CdAs [Pbca] (+0.8% biaxial strain in the (001) plane) was studied in HSE06@PBE, where its computed energy band gap equals 0.56 eV. Within DFT (LDA), ordered Sr0.5Ca0.5HfO3 [P4/mmm] (at 6 GPa) is found to have a computed energy band gap of 3.66 eV. Within DFT-HSE06, Ge7Si3 [R3m] (-3% biaxial strain in the (0001) plane) is found to have a computed energy band gap of 0.72 eV. lead sulfide [Cmcm] (on the lattice of SnS) was studied in r2SCAN+rVV10, where its computed energy band gap equals 1.10 eV. In experiments on PbS (phase not stated), the band gap is 0.4 eV (298 K, depends on assumed effective masses, p-n junction measurements). Within DFT-HSE06, LaMoP3 [Ama2] (at 1 GPa) is found to have a computed energy band gap of 0.00 eV. Al2GaIn3N6 [P3m1] was studied in HSE06@PBE, where its computed energy band gap equals 1.42 eV. ordered In0.5Al0.5Sb [P-4m2] (+0.8% uniaxial strain along [001]) was studied in DFT-PBE, where its computed energy band gap equals 0.22 eV. PtZrSe4 [P-3m1] (-3% uniaxial strain along [11-20]) was studied in DFT (LDA), where its computed energy band gap equals 0.00 eV. TiWN2 [P3m1] was studied in LAK, where its computed energy band gap equals 0.00 eV. titanium orthosilicate [P2_1/c] (on the lattice of SnSiO4) was studied in DFT-r2SCAN, where its computed energy band gap equals 1.80 eV. Within DFT-r2SCAN, 2H-WS2 [P63/mmc] (at 0.5 GPa) is found to have a computed energy band gap of 1.05 eV. In the lab, WS2 (layer-type, P63/mmc) at ambient pressure shows a band gap of 1.35 eV. zinc-blende ZnSe [F-43m] (+2% uniaxial strain along [111], other dimensions held) was studied in B3PW91, where its computed energy band gap equals 2.40 eV. Experiment gives ZnSe (F-43m) a band gap of 2.7 eV (p-type). Within DFT-HSE06, MgTiS3 [P1] is found to have a computed energy band gap of 0.93 eV. Within PBE0@PBE, LuNbO4 [P21] is found to have a computed energy band gap of 5.65 eV. Mo3C2 [P6_3/mmc] (at 8 GPa) was studied in DFT-PBEsol, where its computed energy band gap equals 0.00 eV. In experiments on Mo3C2 (complex hexagonal, P63/mmc) at ambient pressure, the band gap is 0 eV (a metal, no gap). SbTaC2 [R3m] (on the lattice of SbVC2) was studied in HSE03, where its computed energy band gap equals 0.64 eV. Within GW (G₀W₀@PBE), AlBN2 [P3m1] is found to have a computed energy band gap of 5.53 eV. Within r2SCANh, ordered Mg0.25Zn0.75O [P3m1] is found to have a computed energy band gap of 2.58 eV. Experimentally, Mg0.25Zn0.75O (alloy, P63mc) has a band gap of 3.83 eV (film, optical absorption). Within HSE06@PBE, a nanosheet of lead sulfate (on the lattice of SnSO4) is found to have a computed energy band gap of 5.87 eV. Within DFT-HSE06, ordered Ge0.5Sn0.5O2 [Cmmm] is found to have a computed energy band gap of 2.78 eV. ilmenite-type potassium metaantimonate (+2.25% shear strain between [0001] and [11-20]) was studied in DFT (LDA), where its computed energy band gap equals 2.44 eV. A sheet of PtSSe (-1.5% biaxial strain in its plane) was studied in GFN1-xTB (tight binding), where its computed energy band gap equals 1.22 eV. Within HSE06@PBE, InY2BN4 [Cm] is found to have a computed energy band gap of 1.14 eV. Within PBE+D3(BJ), 1T-SnSe2 [P-3m1] (+2.25% shear strain between [11-20] and [1-100]) is found to have a computed energy band gap of 0.26 eV. In the lab, unstrained SnSe2 (CdI2 type (C6), P-3m1) shows a band gap of 1.0 eV (indirect). Within HSE06@PBE, monoclinic hafnium oxide (+1% biaxial strain in the (010) plane, other dimensions held) is found to have a computed energy band gap of 5.87 eV. Experimentally, unstrained HfO2 (monoclinic, P21/c) has a band gap of 5.7 eV. Within GW (G₀W₀@LDA), ScAlN2 [P3m1] is found to have a computed energy band gap of 4.11 eV. Within HSE06@PBE, ordered CdSn0.5Ge0.5O3 [R3] is found to have a computed energy band gap of 2.59 eV. Within DFT-PBE, IrRuGe [P6_3/mmc] is found to have a computed energy band gap of 0.00 eV. CuTe2I [P21/c] was studied in DFT-HSE06, where its computed energy band gap equals 1.52 eV. As measured, it has an optical gap of 1.2 eV (single crystal, 298 K, spectral reflectance). rock salt lead telluride [Fm-3m] (+1.6% biaxial strain in the (111) plane) was studied in GW (G₀W₀@PBE), where its computed energy band gap equals 0.67 eV. Experiment gives unstrained PbTe (rock salt, Fm-3m) a band gap of 0.32 eV (300 K, earlier experiment). Within DFT-HSE06, PtZrGe [F-43m] is found to have a computed energy band gap of 1.55 eV. Within optB88-vdW, C11b niobium disilicide is found to have a computed energy band gap of 0.00 eV. In experiments on NbSi2 (P6222), the band gap is 0 eV (a metal, no gap).